Simulation summary

PBE0 run on half-Heusler HfNiSn (F-43m, #216) finished: elastic stiffness c33 = 267 GPa, elastic stiffness c44 = 84.5 GPa, elastic stiffness c66 = 84.5 GPa
HSE06 with spin-orbit coupling run on BBr3O7Pb7 (C2/c, #15), geometry optimized with r2SCAN finished: calculated VBM–CBM gap = 2.64 eV
DFT (LDA) run on InKS2 (C2/c, #15) finished: calculated Eg (direct) = 2.08 eV
DFT (LDA) run on tetradymite-type Sb2SeTe2 finished: average volume per atom = 29.0 Å3/atom [expt.: volume 30.32 Å³/atom (302 K, diffraction)]
optB86b-vdW run on chalcopyrite As2GeMn finished: unit-cell edge length a = 5.780 Å, lattice parameter c = 11.029 Å
r2SCAN+D3 run on hexagonal SZn finished: ε_inf = 5.38 [expt.: SZn (phase not stated): electronic permittivity 5.07 (square of refractive index, labelled sodium D line)]
vdW-DF2 run on Cl3Re (R-3m, #166) finished: unit-cell edge length a = 10.704 Å, lattice parameter c = 19.952 Å [expt.: a = 10.27, c = 20.37 Å]
r2SCAN+D4 run on B2 OsTi (Pm-3m, #221) finished: average volume per atom = 14.5 Å3/atom [expt.: volume 14.47 Å³/atom (diffraction)]
revPBE+D3 run on tetragonal CaO4W finished: elastic stiffness c33 = 118 GPa, elastic stiffness c44 = 31.1 GPa, elastic stiffness c66 = 38.7 GPa [expt.: C33 127 GPa (tetragonal, single crystal, 298 K), C44 34 GPa (single crystal, 293 K), C66 40.3 GPa (1.5 K, ultrasound velocities)]
DFT-PBE run on BaV2O6·H2O (P212121, #19) finished: elastic stiffness c33 = 23.0 GPa, elastic stiffness c44 = 10.4 GPa, elastic stiffness c66 = 22.4 GPa
HSE06, corrected for spin-orbit coupling run on O4PYb (I41/amd, #141) finished: ΔEf = -3.02 eV per atom [expt.: formation enthalpy -1937 kJ/mol (powder, 298 K, oxide-melt drop solution calorimetry)]
DFT-HSE06 run on orthorhombic CMo2 finished: ΔEf = -0.13 eV per atom [expt.: formation enthalpy -52.3 kJ/mol (orthorhombic, 298 K)]
HSE06, corrected for spin-orbit coupling run on Ag5S4Sb (Cmc21, #36) finished: calculated VBM–CBM gap = 1.53 eV [expt.: band gap 1.6 eV (stephanite)]
B3LYP run on gamma-CuI finished: ε_inf = 4.80 [expt.: electronic permittivity 5.5 (zincblende)]
PBE+D3 run on NaClO3 (P213) finished: unit-cell edge length a = 6.585 Å [expt.: a = 6.58 Å (G0_1 (NaClO3 type), diffraction)]
DFT-PBE run on cubic EuF2 (remark: the same as its TO mode, since it is a metal in this method) finished: LO(Γ) frequency = 159 cm⁻¹ [expt.: zone-centre LO phonon 347 cm⁻¹ (fluorite, 298 K)]
revPBE run on CdI2-type Cl2Ti finished: ΔEf = -1.39 eV per atom [expt.: formation enthalpy -513.8 kJ/mol, or -1.775 eV/atom (298 K)]
RPBE run on H-phase AlNTi2 finished: ΔEf = -1.07 eV per atom
r2SCAN+D4 run on alpha-AlC2Ti3 (remark: the same as without the splitting, since it is a metal in r²SCAN+D4) finished: highest vibrational frequency at Γ including longitudinal-transverse optical splitting = 677 cm⁻¹
vdW-DF-cx run on cubic perovskite BaO3Zr finished: unit-cell edge length a = 4.189 Å [expt.: a = 4.193 Å (cubic perovskite)]
DFT-HSE06 run on pyrite-type NiS2 finished: unit-cell edge length a = 5.743 Å [expt.: a = 5.67 Å (pyrite type)]
r2SCAN+rVV10 run on NaCl-type HRb finished: average volume per atom = 26.3 Å3/atom [expt.: volume 27.50 Å³/atom (diffraction)]
DFT (LDA) run on monoclinic La2O7Ti2 finished: average volume per atom = 12.1 Å3/atom [expt.: volume 12.65 Å³/atom (diffraction)]
DFT-HSE06 run on CuAu-I-type MnPt finished: unit-cell edge length a = 2.877 Å, lattice parameter c = 3.649 Å [expt.: a = 2.726, c = 3.712 Å (diffraction)]
DFT-PBE run on scheelite-type O4PbW finished: average volume per atom = 15.7 Å3/atom [expt.: volume 14.89 Å³/atom (diffraction)]
optB86b-vdW run on rock-salt INa finished: unit-cell edge length a = 6.435 Å [expt.: a = 6.473 Å]
r2SCAN+D4 run on Cr (Im-3m, #229) finished: bulk modulus K = 111 GPa [expt.: bulk modulus 160.2 GPa]
BEEF-vdW run on CdSb (Pbca, #61) finished: unit-cell edge length a = 6.734 Å, lattice parameter b = 8.481 Å, lattice parameter c = 8.811 Å [expt.: a = 6.47 Å (300 K, on the paper's own axes)]
RPBE run on chalcopyrite As2CdGe finished: elastic stiffness c33 = 65.2 GPa, elastic stiffness c44 = 34.8 GPa, elastic stiffness c66 = 32.5 GPa [expt.: C33 83.4 GPa (chalcopyrite, single crystal, 290 K, ultrasonic wave velocity), C44 42.1 GPa (tetragonal, single crystal, 298 K), C66 42.3 GPa (single crystal)]
DFT (LDA) run on Heusler NbNi2Sn finished: vL = 5.18 km/s, shear wave velocity = 2.07 km/s, Debye temperature = 277 K [expt.: Debye temperature 206 K (Heusler)]
RPA run on Al2NiY (Cmcm, #63), geometry optimized with r2SCAN finished: E_coh = 4.42 eV per atom
DFT-PBEsol run on FePS3 (C2/m) finished: spin moment per Fe atom = 0.00 Bohr magnetons [expt.: ordered moment 4.52 μB (monoclinic layered, single crystal, for Fe, 2 K, single-crystal neutron diffraction)]